According to hybrid DFT (HSE06), Cd₈CuGdHg₂₂S₃₂ (space group P4̄2m) has a theoretical bandgap energy of 0.74 eV. According to hybrid DFT (HSE06), MgHfO3 (space group P63cm) has a theoretical bandgap energy of 6.39 eV. According to hybrid DFT (HSE06), SbSe₂ (space group C2/m) has a theoretical bandgap energy of 1.18 eV. At the hybrid DFT (HSE06) level, CdF₂ (space group P4₂/mnm) shows a theoretical bandgap energy of 4.97 eV. Measurements on CdF2 (Fm-3m) find a band gap of 8.0 eV (approximate). According to hybrid DFT (HSE06), monoclinic Li2ZrO3 (space group C2/c) has a theoretical bandgap energy of 5.52 eV. As measured, it has a smallest direct gap of 5.5 eV (powder, UV-vis diffuse reflectance). According to hybrid DFT (HSE06), GaMgO₄Sc (space group P2/m) has a theoretical bandgap energy of 4.95 eV. At the hybrid DFT (HSE06) level, O₉Si₄Tl₂ (space group P6₃/m) shows a theoretical bandgap energy of 4.40 eV. According to DFT (r2SCAN), O₅RuTa (space group P2₁/c) has a theoretical bandgap energy of 0.33 eV. According to DFT (r2SCAN), F₆HfMg (space group Fm3̄m) has a theoretical bandgap energy of 8.37 eV. At the hybrid DFT (HSE06) level, LaNO₄ (space group R32) shows a theoretical bandgap energy of 3.28 eV. According to hybrid DFT (HSE06), O₂Si (space group I4/m) has a theoretical bandgap energy of 7.32 eV. Experimentally, O2Si (amorphous) has a band gap of 8.9 eV (approximate). According to G0W0 with spin-orbit coupling, Cd₂Cl₆Ru (space group C2/m) has a theoretical bandgap energy of 3.23 eV. At the r²SCANh level, BiNb3O10 (space group P-1) shows a theoretical bandgap energy of 2.75 eV. According to hybrid DFT (HSE06), CaMo₂O₇ (space group P2₁) has a theoretical bandgap energy of 5.29 eV. According to hybrid DFT (HSE06), In₂O₆Zn₃ (space group P2₁/m) has a theoretical bandgap energy of 2.41 eV. As measured, In2O6Zn3 (lamellar, wurtzite-type ZnO slabs interspersed with InO3 lamella, R-3m) has a band gap of 2.6 eV. According to r²SCAN+rVV10, As₃In₄Sb (space group P2₁/m) has a theoretical bandgap energy of 0.42 eV. At the G0W0 with spin-orbit coupling level, Na₂O₃Zr (space group C2/c) shows a theoretical bandgap energy of 7.13 eV. According to G0W0 with spin-orbit coupling, cubic As₄O₆ has a theoretical bandgap energy of 6.61 eV. In the lab, it shows a band gap of 4.0 eV (senarmontite type). At the hybrid DFT (HSE06) level, C₄FSi₄ (space group P3̄m1) shows a theoretical bandgap energy of 1.63 eV. At the hybrid DFT (HSE06) level, BiScO4 (space group Cmmm) shows a theoretical bandgap energy of 1.80 eV. According to HSEsol, CdCs₃₀Ge₃₂ (space group P2) has a theoretical bandgap energy of 1.47 eV. At the an optimally tuned hybrid with spin-orbit coupling level, AgAu₂Ga₆Li₃O₁₂ (space group P3̄1m) shows a theoretical bandgap energy of 2.70 eV. According to DFT (r2SCAN), AlPtTa (space group F4̄3m) has a theoretical bandgap energy of 0.82 eV. According to hybrid DFT (HSE06), FH₄KN₂Zn (space group Cmcm) has a theoretical bandgap energy of 3.95 eV. According to DFT (r2SCAN), NbO₁₆Tl₂V₅ (space group P2₁/m) has a theoretical bandgap energy of 2.12 eV. At the hybrid DFT (HSE06) level, Y3SiN4F (space group I4/mcm) shows a theoretical bandgap energy of 3.01 eV. According to DFT (r2SCAN), BHSiSr (space group P3m1) has a theoretical bandgap energy of 0.46 eV. At the hybrid DFT (HSE06) level, AgLiS₂Sc₂Se₂ (space group R3̄m) shows a theoretical bandgap energy of 2.21 eV. At the r²SCAN+rVV10 level, AgIn₃Sb₂Te₂ (space group P4̄m2) shows a theoretical bandgap energy of 0.10 eV. At the DFT (r2SCAN) level, N₂UZr (space group R3̄m) shows a theoretical bandgap energy of 0.00 eV. At the DFT (r2SCAN) level, Fe₄GaPb (space group Amm2) shows a theoretical bandgap energy of 0.00 eV. At the hybrid DFT (HSE06) level, CsPdSe (space group P2₁/c) shows a theoretical bandgap energy of 0.83 eV.